When orthorhombic Ti3MoS2Se6 (space group Pmm2) is calculated with revTPSS, the density of electronic states g(E) within roughly 0.4 eV on either side of the Fermi level is 0.495 states/eV per atom. We ran r2SCAN-L on A15 Mo3Ir and found that its density of electronic states g(E) within roughly 0.4 eV on either side of the Fermi level is 1.149 states/eV per atom. When spinel MgV2O4 (space group Fd-3m) (-1.6% uniaxial strain along [001]) is calculated with PBEsol+SOC (remark: not the ground state), the density of electronic states g(E) within roughly 0.4 eV on either side of the Fermi level is 0.642 states/eV per atom, the highest spin moment of any atom is 1.747 μ_B and the maximum magnitude of the site-projected orbital moment is 0.040 μ_B. Experiment gives MgV2O4 (Fd-3m) an ordered moment of 0.47 μB (for V, the component along c, at a low temperature, by neutron diffraction, on a single crystal). We ran LAK on cubic Ge3As4 (space group Fd-3m) and found that its density of electronic states g(E) within roughly 0.4 eV on either side of the Fermi level is 0.525 states/eV per atom. We ran r2SCAN on Ti2TaMoNb2C6 (space group C2) (-0.5% biaxial strain in the (001) plane) and found that its density of electronic states g(E) within roughly 0.4 eV on either side of the Fermi level is 0.323 states/eV per atom, its E_strain is 1.063 meV atom⁻¹ and its avg. in-plane stress (+ = tension) is -3.224 GPa. We ran PBEsol on trigonal Hg4SiGe3Te4 (space group P3m1) (-2.25% biaxial strain in the (0001) plane) and found that its density of electronic states g(E) within roughly 0.4 eV on either side of the Fermi level is 0.327 states/eV per atom and its avg. in-plane stress (+ = tension) is -1.108 GPa. When orthorhombic Ba4Pd4Te3Se (space group Imm2) (+3% biaxial strain in the (010) plane) is calculated with PBEsol, the density of electronic states g(E) within roughly 0.4 eV on either side of the Fermi level is 0.062 states/eV per atom, the E_strain is 21.41 meV atom⁻¹ and the avg. in-plane stress (+ = tension) is 4.013 GPa. We ran rev-vdW-DF2 on tetragonal In4BiSb2Se (space group I-42m) and found that its density of electronic states g(E) within roughly 0.4 eV on either side of the Fermi level is 0.286 states/eV per atom. We ran HSE06 on trigonal TiSi4TaC6 (space group P3m1) (-1.2% biaxial strain in the (10-10) plane) (remark: doubtful: the average over energy may be far from the value at the Fermi level itself, and can even change the other way) and found that its density of electronic states g(E) within roughly 0.4 eV on either side of the Fermi level is 0.139 states/eV per atom. When tetragonal SrCeHg2 (space group P4/mmm) is calculated with HISS, the density of electronic states g(E) within roughly 0.4 eV on either side of the Fermi level is 0.999 states/eV per atom, the spin polarization near the Fermi level is 51.70 % and the highest spin moment of any atom is 1.193 μ_B. We ran HSE06 on orthorhombic PtNiCu2 (space group Pmm2) and found that its density of electronic states g(E) within roughly 0.4 eV on either side of the Fermi level is 0.290 states/eV per atom, its spin polarization near the Fermi level is -18.80 % and its highest spin moment of any atom is 0.974 μ_B. When Rh3AsP (space group I212121) is calculated with r2SCAN, the density of electronic states g(E) within roughly 0.4 eV on either side of the Fermi level is 0.502 states/eV per atom and the highest Γ-point phonon frequency of the simulation cell is 409.6 1/cm. When triclinic NiAl3 (space group P-1) is calculated with PBEsol, the density of electronic states g(E) within roughly 0.4 eV on either side of the Fermi level is 0.460 states/eV per atom. When cubic CoPt3Si8 (space group Pm-3m) is calculated with PBEsol, the density of electronic states g(E) within roughly 0.4 eV on either side of the Fermi level is 0.192 states/eV per atom. When HfTi2V6Mn3 (space group Immm) (-2.4% biaxial strain in the (001) plane) is calculated with r2SCAN+rVV10+SOC, the density of electronic states g(E) within roughly 0.4 eV on either side of the Fermi level is 0.970 states/eV per atom. When AuCu3 (space group R-3m) is calculated with r2SCAN, the density of electronic states g(E) within roughly 0.4 eV on either side of the Fermi level is 0.259 states/eV per atom.